Simulation summary

r2SCAN+rVV10 run on Au2Fr2P2Se6 [C2/m] finished: energy above the hull (EAH) = 0.0 meV per atom, volumetric mass density = 6.18 g/cm3, formation energy with SOC = -0.558 eV atom⁻¹
r2SCAN+rVV10 run on K2O6PtSe2 [C2/m] finished: Bader partial charge averaged over K sites = 0.87 e, Bader partial charge averaged over Pt sites = 0.90 e, Bader partial charge averaged over Se sites = 2.00 e, Bader partial charge averaged over O sites = -1.11 e
r²SCAN run on GeMgRu [Pnma] finished: hyperbolic bandwidth = 0.00 eV, average interband dielectric loss factor ε″ over the 800–2500 nm band = 35
r2SCAN+rVV10 run on K4TlCl5 [Immm] finished: EFG tensor eigenvalue Vzz for Tl = -2.95 ×10²¹ V/m², EFG asymmetry parameter η at the Tl site = 0.58
r2SCAN+U run on AlO3V [Pnma] finished: K/μ = 1.81, compressional wave velocity = 9.43 km s⁻¹, transverse elastic wave velocity vt = 5.32 km s⁻¹, average sound speed v_avg = 5.92 km s⁻¹, Debye temperature θD = 851 K, κph,min = 2.6 W/mK
r²SCAN run on Ga3NiRh2Ti3 [P-62m] finished: shear modulus μ = 82.9 GPa, Young's modulus E = 215 GPa, transverse contraction ratio = 0.29, volumetric mass density = 7.89 g/cm3, bulk modulus = 172 GPa, AU = 0.05
r²SCAN run on TiZr4 [Ibam] finished: CIE 1976 lightness = 81, a* value = -1, CIELAB yellow-blue coordinate b* = 0.00, C* (CIELAB color) = 1
r2SCAN+rVV10 run on C7H6BrNO [P212121] finished: per-atom electron population of the occupied C(2p) states = 2.8, occupied C 2p band centre relative to the VBM = -4.92 eV, per-atom electron population of the occupied H(1s) states = 0.6, occupied H 1s band centre relative to the VBM = -6.18 eV, per-atom electron population of the occupied O(2p) states = 4.5, occupied O 2p band centre relative to the VBM = -4.47 eV
r²SCAN run on CaCu4Sc2Si4 [Immm] finished: ⟨V_Bader⟩(Ca) = 12.6 Å³, ⟨V_Bader⟩(Sc) = 10.8 Å³, ⟨V_Bader⟩(Cu) = 14.7 Å³, ⟨V_Bader⟩(Si) = 19.7 Å³
r²SCAN run on DyMgPd [P-62m] finished: optical dielectric constant (real part, 633 nm) = -8.3, dielectric loss factor ε″ at 633 nm wavelength = 15
r²SCAN run on BNaO14S4 [P21/c] finished: per-atom electron population of the occupied B(2p) states = 1.1, occupied B 2p band centre relative to the VBM = -7.41 eV, per-atom electron population of the occupied S(3p) states = 1.4, occupied S 3p band centre relative to the VBM = -6.43 eV, per-atom electron population of the occupied O(2p) states = 4.8, occupied O 2p band centre relative to the VBM = -2.84 eV
r²SCAN run on InPtSr [P-62m] finished: CIE 1976 lightness = 79, a* value = -4, CIELAB yellow-blue coordinate b* = 14, C* (CIELAB color) = 14
r²SCAN run on AsNiSb [Pmn21] finished: elastic constant C44 = 77.7 GPa, elastic constant C55 = 70.9 GPa, elastic constant C66 = 45.8 GPa
r2SCAN+rVV10 run on C7H9N [C2/c] finished: electron effective mass m* = 1.70 m₀
r2SCAN+U run on BaCr2FeO8 [C2/m] finished: shear modulus μ = 24.4 GPa, Young's modulus E = 62.1 GPa, transverse contraction ratio = 0.27, volumetric mass density = 3.87 g/cm3, bulk modulus = 36.5 GPa, AU = 1.4
HSE run on As2Rh9Sn3Y3 [P-62m] finished: theoretical band gap = 0.0 eV
r²SCAN run on Ni8ScY3 [R3m] finished: (ρλ)_max (worst transport axis) = 22.4 ×10⁻¹⁶ Ω m²
r2SCAN+rVV10 run on Cu3S8Ta2Tl3 [C2] finished: per-atom electron population of the occupied Tl(6s) states = 1.9, occupied Tl 6s band centre relative to the VBM = -4.49 eV, per-atom electron population of the occupied Tl(6p) states = 0.9, per-atom electron population of the occupied Cu(3d) states = 9.6, occupied Cu 3d band centre relative to the VBM = -2.07 eV, per-atom electron population of the occupied Ta(5d) states = 3.8
r²SCAN run on Dy2Ni2Sn [P4/mbm] finished: shear modulus μ = 38.1 GPa, Young's modulus E = 101 GPa, transverse contraction ratio = 0.32, volumetric mass density = 9.58 g/cm3, bulk modulus = 94.7 GPa, AU = 0.43
r2SCAN+rVV10 run on Cs3GaS3 [C2/m] finished: hole mass 2° off [101] = 5.1 m₀, hole mass 8° off [10−1] = 7.2 m₀, mh* (∥ b) = 16 m₀
r²SCAN run on Sr2CoRu3Si4 [P-4m2] finished: optical dielectric constant (real part, 633 nm) = 3.9, dielectric loss factor ε″ at 633 nm wavelength = 12
r²SCAN run on Y3Mg2RhIr2In [Amm2] finished: per-atom electron population of the occupied In(5s) states = 1.2, EF-referenced center of mass of the occupied In 5s partial DOS = -6.28 eV, per-atom electron population of the occupied In(5p) states = 2.3, EF-referenced center of mass of the occupied In 5p partial DOS = -3.02 eV
r²SCAN run on Ag5Al4Ba2Ge [Amm2] finished: CIE 1976 lightness = 79, a* value = 1, CIELAB yellow-blue coordinate b* = -3, C* (CIELAB color) = 3
r²SCAN run on Ru2MoSi [P4/mmm] finished: CIE 1976 lightness = 82, a* value = -3, CIELAB yellow-blue coordinate b* = 3, C* (CIELAB color) = 4
r²SCAN run on Fe2Ni3Pt3 [Pmmm] finished: PDOS(EF) of iron 3d orbitals per eV per atom of Fe = 0.41, PDOS(EF) of nickel 3d orbitals per eV per atom of Ni = 0.72, PDOS(EF) of platinum 5d orbitals per eV per atom of Pt = 0.27
r²SCAN run on Au4Y3Zn2 [Amm2] finished: volume per atom = 21 A^3/atom
r²SCAN run on Cu4Pt4Rh [I4/mmm] finished: imaginary dielectric function ε2 (interband only) at 3 eV = 12, imaginary dielectric function ε2 (interband only) at 5 eV = 5.1
r2SCAN+rVV10 run on I2O2Sr3 [C2/m] finished: dNN(Sr–O) = 2.35 Å, dNN(Sr–I) = 3.31 Å
HSE run on Na2O6OsZr [Fm-3m] finished: largest magnitude of the magnetisation integrated over one Os-centred atomic sphere = 0.85 μ_B
r²SCAN run on Al5Fe4Ru [P4/mmm] (remark: metallic, and in good metals electrons carry most of the heat) finished: K/μ = 1.45, compressional wave velocity = 6.85 km s⁻¹, transverse elastic wave velocity vt = 4.11 km s⁻¹, average sound speed v_avg = 4.54 km s⁻¹, Debye temperature θD = 579 K, κph,min = 1.5 W/mK
r2SCAN shifted to the HSE06 gap run on EuGe2K3O7 [P63/mmc] finished: refractive index n (λ → ∞) = 1.58, electronic contribution to the dielectric constant = 2.51, real part of the complex refractive index at 589 nm = 1.60, long-wavelength birefringence = 0.007, birefringence at a wavelength of 589 nm = 0.008, Abbe number = 52
r2SCAN shifted to the HSE06 gap run on lutetium(III) fluoride [Pm-3m] finished: refractive index n (λ → ∞) = 1.38, electronic contribution to the dielectric constant = 1.90, real part of the complex refractive index at 589 nm = 1.38, Abbe number = 110, direct absorption edge (α = 1 μm⁻¹) = 9.09 eV, theoretical E_onset − Eg = 0.12 eV [experiment: LuF3 (Pnma): refractive index 1.525 (at 589 nm, only one index listed), electronic permittivity 2.367 (along b, 295 K, polarized infrared reflectance)]